Computed values

Pd3PtHg2Te6 (space group C2/m); PET-OMat-S (machine-learned potential); bulk modulus: 48 GPa
Zn2Na2S3(010) surface (space group P21/c, #14), 7.1 Å film; PBEsol; ionisation energy: 4.83 eV
Sb2S3 (space group Pnma, #62); PBE+D3(BJ); volume per atom: 23.4 Å³ per atom; vs lab value: volume = 24.25 Å³/atom (diffraction)
ScGe2SbSe5 (space group P3m1), sheet, 2 layers; vdW-DF-cx (remark: doubtful); work function Φ: 3.98 eV
zinc-blende CdSe(110) surface, 4.3 Å film; PET-OMat-S (machine-learned potential); surface energy: 0.21 J/m^2
PtZrGe(110) surface (space group F-43m, #216), 4.3 Å film; PET-OMat-S (machine-learned potential); surface energy: 1.65 J/m^2
Zn3Mg2Te5 (space group Cm, #8), silver replacing zinc (site 3 of 3), 1 in 9; PBE (remark: doubtful); total spin moment ms of the cell: 0.000 μ_B; max. atomic spin moment ms: 0.000 μ_B
Sb2SeTe2 (space group R3m, #160), neutral tellurium vacancy (3-fold site), 35-atom cell; PBE+D3(BJ); avg. 1NN radial relaxation around the defect (+ outward, − inward): -0.151 angstrom; maximum host-atom displacement Δr_max: 0.185 angstrom
Nb6AlGa (space group Pm-3), Zn substituting for Ga, 1 in 4; PET-OMat-S (machine-learned potential); energy of substitution: 0.84 eV
AlGa2As2Sb(11-20) surface (space group P3m1, #156), 8.3 Å film; r2SCAN; calculated smallest valence-to-conduction band gap at the same k-point: 1.581 eV
MgCu2-type SrAl2 (space group Fd-3m), neutral Sr-on-Al antisite, 48-atom cell; r2SCAN (remark: doubtful: the average over energy may be far from the value at the Fermi level itself, and can even change the other way); mean density of states in a window of roughly ±0.4 eV centred on EF: 0.492 states/eV per atom
MoW2S3Se3, bromine replacing sulfur (site 2 of 3) in a sheet, 1 in 9; PBE; ionisation energy: 3.92 eV
Fe2GaN3 (space group Imm2), (010) surface, 18.9 Å film; PBE (remark: doubtful); average nearest-neighbor distance ⟨dNN⟩: 1.829 angstrom; distance between the top and bottom atomic planes of the slab: 17.81 angstrom; separation of the closest pair of atoms: 1.713 angstrom
Cu2InGaSe4 (space group I-4), Ge substituting for Ga, 1 in 4; PBE; energy of substitution: 1.32 eV
Al3Ga2As5(100) surface (space group I-4m2, #119), 8.1 Å film; PET-MAD-S 1.6+D3(BJ) (machine-learned potential); surface energy: 0.92 J/m^2
WC-type TaN(11-20) surface, 4.4 Å film; PBE; work function Φ: 4.17 eV; vs lab value: TaN (phase not stated): work function = 4.3 eV (film, approximate, gate metal)
Zn3CdS2Se2 (space group P3m1, #156); PBE; bulk modulus: 57 GPa
Al3GaN3P(11-20) surface (space group P3m1, #156), 6.6 Å film; r2SCAN; ionisation energy: 5.14 eV
NbTiSi4(010) surface (space group Amm2, #38), 7.0 Å film; PBE; mean density of states in a window of roughly ±0.2 eV centred on EF: 0.514 states/eV per atom
HfC (space group P63mc, #186), neutral hafnium vacancy (site 1 of 2), 32-atom cell; PBEsol (remark: doubtful: the moment doesn't fit the electron count, so bands are partly filled on this k-mesh); total spin moment ms of the cell: 0.890 μ_B; max. atomic spin moment ms: 0.109 μ_B
type-VIII clathrate Si, neutral fluorine at an interstitial site, 46-atom cell; PBE; maximum host-atom displacement Δr_max: 0.761 angstrom
Si6C5Ge (space group R3), neutral C vacancy (site 3 of 3), 24-atom cell; PBEsol; avg. 1NN radial relaxation around the defect (+ outward, − inward): -0.097 angstrom; maximum host-atom displacement Δr_max: 0.188 angstrom
cubic BP(110) surface, 8.0 Å film; PBE+D3(BJ); electron affinity: 5.13 eV
YTaO4 (space group P21); PBE; electron effective mass: 1.59 m_e
Tl2O (space group R-3m, #166), free-standing 2D crystal, 2 layers; PBEsol+D3(BJ); calculated energy band gap: 0.90 eV
cuprite Cu2O(111) surface, 4.9 Å film; PBEsol+U; electron affinity: 4.47 eV; vs lab value: Cu2O (cuprite, Pn-3m): electron affinity = 3.1 eV (300 K, approximate value)
OsCaSrH6(110) surface (space group F-43m, #216), 5.2 Å film; PBEsol; surface energy: 0.70 J/m^2
FeCrB4 (space group P-6m2, #187); PBEsol; mean density of states in a window of roughly ±0.4 eV centred on EF: 0.471 states/eV per atom
Sn3TiS4Se4 (space group P3m1, #156), aluminum replacing tin (next to 6 Se), 1 in 9; PBE+D3(BJ); energy of substitution: -0.67 eV
PdRuSi4(11-20) surface (space group R-3m, #166), 8.0 Å film; PBEsol (remark: doubtful: the cells may differ in a second way, such as a distortion that only some of them made, so their differences needn't come from the stated change); work function Φ: 4.84 eV
Al4Ni3Pt(100) surface (space group Cmmm, #65), 11.6 Å film; PBEsol; surface energy: 2.35 J/m^2
CaBGeP, (100) film, about 8 Å thick (on the ordered crystal's own axes); r2SCAN; mean density of states in a window of roughly ±0.2 eV centred on EF: 0.251 states/eV per atom